DFT results

With HSE06@PBE, we obtain for cubic potassium metatantalate (+1.5% equibiaxial strain in (001)) a computed direct gap Eg,dir of 4.485 eV. In experiments on unstrained KTaO3 (Pm-3m), the smallest direct gap is 4.35 eV (single crystal, spectroscopic ellipsometry). With HSE06 hybrid DFT, we obtain for InGaBAs3 (Imm2) a computed direct gap Eg,dir of 0.763 eV. Calculations on KAsS2 (R-3m, #166) with r²SCAN+rVV10 yield a computed direct gap Eg,dir of 1.955 eV. With GGA-PBE, we obtain for ordered Cd0.5Mg0.5S (P3m1, #156) a computed direct gap Eg,dir of 2.010 eV.